Calculated properties

crystal & space group & measured & method & bulk modulus K [GPa] \\
\hline
LaGaO3 & Imma & LaGaO3 (Pnma): bulk modulus 165 GPa (second-order Birch-Murnaghan fit to published V-P data) & DFT (r2SCAN) & 186 \\
Pt5AlGe & P4/mmm & - & PET-OMAD-S (machine-learned potential) & 214 \\